Calculated properties

We ran DFT-PBEsol on MgSiN2 [P3m1] and found that its shear modulus (Hill average) is 82.43 GPa, its Young's modulus (Hill average) is 210.8 GPa, its elastic constant C11 is 297.9 GPa, its elastic constant C12 is 110.7 GPa and its elastic constant C13 is 71.66 GPa. In experiments on MgSiN2 (Pna21), the shear modulus is 113 GPa (powder) and the Young's modulus is 281 GPa (ceramic).

When MgInAlSe4 [No. 82] is calculated with DFT-PBEsol, the shear modulus (Hill average) is 15.76 GPa, the Young's modulus (Hill average) is 40.51 GPa, the elastic constant C11 is 44.67 GPa, the elastic constant C12 is 19.78 GPa and the elastic constant C13 is 28.01 GPa.

We ran Stillinger-Weber (force field) on Zn3STe2 [No. 156] and found that its shear modulus (Hill average) is 31.97 GPa, its Young's modulus (Hill average) is 84.97 GPa, its elastic constant C11 is 147.6 GPa, its elastic constant C12 is 72.36 GPa, its elastic constant C13 is 51.71 GPa and its elastic constant C33 is 112.0 GPa.

When AlB3P3As [Pm] is calculated with DFT-PBEsol, the shear modulus (Hill average) is 96.11 GPa, the Young's modulus (Hill average) is 230.9 GPa, the Poisson's ratio (Hill average) is 0.201, the Vickers hardness (empirical estimate) is 14.51 GPa, the longitudinal speed of sound in a polycrystal is 8.782 km/s and the transverse speed of sound in a polycrystal is 5.371 km/s.

We ran DFT-PBEsol on Sn3SeTe2 [P-3m1] and found that its shear modulus (Hill average) is 31.28 GPa, its Young's modulus (Hill average) is 77.71 GPa, its elastic constant C11 is 90.75 GPa, its elastic constant C12 is 23.42 GPa, its elastic constant C13 is 37.96 GPa and its elastic constant C33 is 72.15 GPa.

When CdZn2HgSTe3 [Amm2] is calculated with DFT-PBEsol, the shear modulus (Hill average) is 18.26 GPa, the Young's modulus (Hill average) is 48.78 GPa, the highest zone-centre vibration of the computed cell is 256.1 cm⁻¹, the energy of mixing from CdHg3STe3 and CdZn3STe3 in the Amm2 structure is 11.46 meV/atom, the Poisson's ratio (Hill average) is 0.336 and the longitudinal speed of sound in a polycrystal is 3.438 km/s.

We ran PET-OMat-S (machine-learned potential) on CaLa2AgAl3Ge2 [No. 38] and found that its shear modulus (Hill average) is 37.43 GPa, its Young's modulus (Hill average) is 93.80 GPa, its Poisson's ratio (Hill average) is 0.253, its longitudinal speed of sound in a polycrystal is 4.634 km/s, its transverse speed of sound in a polycrystal is 2.664 km/s and its elastic Debye temperature is 310.6 K.

We ran PET-OMat-S (machine-learned potential) on GaAl2As2Sb [No. 119] and found that its shear modulus (Hill average) is 33.61 GPa, its Young's modulus (Hill average) is 84.27 GPa, its elastic constant C11 is 107.6 GPa, its elastic constant C12 is 21.81 GPa, its elastic constant C13 is 41.58 GPa and its elastic constant C33 is 87.69 GPa.

We ran PET-OMAD-S (machine-learned potential) on KGeP [No. 160] and found that its shear modulus (Hill average) is 24.07 GPa, its Young's modulus (Hill average) is 59.20 GPa, its elastic constant C11 is 76.43 GPa, its elastic constant C12 is 20.92 GPa, its elastic constant C13 is 16.09 GPa and its elastic constant C33 is 70.05 GPa.

We ran PET-OMat-S (machine-learned potential) on LaCoSn5 [No. 123] and found that its shear modulus (Hill average) is 25.18 GPa, its Young's modulus (Hill average) is 66.60 GPa, its elastic constant C11 is 87.14 GPa, its elastic constant C12 is 56.51 GPa, its elastic constant C13 is 41.60 GPa and its elastic constant C33 is 110.1 GPa.

We ran DFT-HSE06 on Gd3CuAg2O6 [No. 12] and found that its shear modulus (Hill average) is 32.13 GPa, its Young's modulus (Hill average) is 87.96 GPa, its highest zone-centre vibration of the computed cell is 618.0 cm⁻¹, its largest spin moment on one atom is 6.930 μB, its energy of mixing from GdCuO2 and GdAgO2 in the R-3m structure is 11.73 meV/atom and its Poisson's ratio (Hill average) is 0.369.

When Sr2ZnO3 [No. 71] is calculated with rigid-ion Morse (force field), the shear modulus (Hill average) is 43.72 GPa, the Young's modulus (Hill average) is 112.2 GPa, the Poisson's ratio (Hill average) is 0.283, the longitudinal speed of sound in a polycrystal is 5.205 km/s, the transverse speed of sound in a polycrystal is 2.863 km/s and the elastic Debye temperature is 385.4 K.

When CaIrSn [No. 129] is calculated with PET-OMat-S (machine-learned potential), the shear modulus (Hill average) is 37.28 GPa, the Young's modulus (Hill average) is 93.86 GPa, the elastic constant C11 is 136.0 GPa, the elastic constant C12 is 42.82 GPa, the elastic constant C13 is 37.00 GPa and the elastic constant C33 is 90.48 GPa.

We ran SevenNet-0 (machine-learned potential) on Li2Ca2BrCl5 [No. 1] and found that its shear modulus (Hill average) is 8.95 GPa, its Young's modulus (Hill average) is 22.87 GPa, its highest zone-centre vibration of the computed cell is 277.6 cm⁻¹, its energy of mixing from LiCaCl3 and LiCaBr3 in the R3c structure is 1.943 meV/atom, its Poisson's ratio (Hill average) is 0.277 and its longitudinal speed of sound in a polycrystal is 3.540 km/s.

We ran PET-OMat-S (machine-learned potential) on TlPbI3 [R-3] and found that its shear modulus (Hill average) is 3.34 GPa, its Young's modulus (Hill average) is 9.21 GPa, its elastic constant C11 is 16.97 GPa, its elastic constant C12 is 11.43 GPa, its elastic constant C13 is 10.18 GPa and its elastic constant C33 is 15.51 GPa.

When ScGa2AlN4 [No. 115] is calculated with MACE-MPA-0 (machine-learned potential), the shear modulus (Hill average) is 65.37 GPa, the Young's modulus (Hill average) is 171.3 GPa, the elastic constant C11 is 310.3 GPa, the elastic constant C12 is 52.04 GPa, the elastic constant C13 is 117.9 GPa and the elastic constant C33 is 175.6 GPa.

We ran PET-OMat-S (machine-learned potential) on LuSc4 [No. 139] and found that its shear modulus (Hill average) is 21.47 GPa, its Young's modulus (Hill average) is 55.86 GPa, its highest zone-centre vibration of the computed cell is 194.3 cm⁻¹, its Poisson's ratio (Hill average) is 0.301, its longitudinal speed of sound in a polycrystal is 4.046 km/s and its transverse speed of sound in a polycrystal is 2.159 km/s.

We ran PET-OMAD-S (machine-learned potential) on KNa2AsO4 [No. 121] and found that its shear modulus (Hill average) is 16.33 GPa, its Young's modulus (Hill average) is 43.28 GPa, its elastic constant C11 is 96.46 GPa, its elastic constant C12 is 21.23 GPa, its elastic constant C13 is 32.56 GPa and its elastic constant C33 is 39.05 GPa.

When Pb2CdSnSe4 [No. 10] is calculated with PET-OMAD-S (machine-learned potential), the shear modulus (Hill average) is 21.42 GPa, the Young's modulus (Hill average) is 56.57 GPa, the Poisson's ratio (Hill average) is 0.320, the longitudinal speed of sound in a polycrystal is 3.265 km/s, the transverse speed of sound in a polycrystal is 1.678 km/s and the elastic Debye temperature is 188.3 K.

We ran PET-MAD-S 1.6 (machine-learned potential) on Ta2TiMoP4 [No. 156] and found that its shear modulus (Hill average) is 116.4 GPa, its Young's modulus (Hill average) is 281.2 GPa, its elastic constant C11 is 258.5 GPa, its elastic constant C12 is 68.48 GPa, its elastic constant C13 is 117.5 GPa and its elastic constant C33 is 359.0 GPa.

We ran DFT-r2SCAN on BaSrAl4O8 [No. 1] and found that its shear modulus (Hill average) is 44.14 GPa, its Young's modulus (Hill average) is 112.9 GPa, its highest zone-centre vibration of the computed cell is 929.8 cm⁻¹, its Poisson's ratio (Hill average) is 0.279, its longitudinal speed of sound in a polycrystal is 6.151 km/s and its transverse speed of sound in a polycrystal is 3.406 km/s.

We ran PET-OMat-S (machine-learned potential) on MgCaGe2P4 [I-4] (remark: doubtful: the cell is unstable against strain in DFT) and found that its shear modulus (Hill average) is 19.37 GPa, its Young's modulus (Hill average) is 51.14 GPa, its elastic constant C11 is 114.3 GPa, its elastic constant C12 is 49.22 GPa, its elastic constant C13 is 42.54 GPa and its elastic constant C33 is 36.52 GPa.

We ran PET-MAD-S 1.6 (machine-learned potential) on Mg2HgZnS4 [No. 115] and found that its shear modulus (Hill average) is 21.40 GPa, its Young's modulus (Hill average) is 57.49 GPa, its elastic constant C11 is 96.25 GPa, its elastic constant C12 is 33.67 GPa, its elastic constant C13 is 53.21 GPa and its elastic constant C33 is 78.07 GPa.

When PtGeSi [No. 129] is calculated with SevenNet-0 (machine-learned potential), the shear modulus (Hill average) is 21.03 GPa, the Young's modulus (Hill average) is 59.58 GPa, the elastic constant C11 is 160.7 GPa, the elastic constant C12 is 103.8 GPa, the elastic constant C13 is 104.6 GPa and the elastic constant C33 is 130.5 GPa.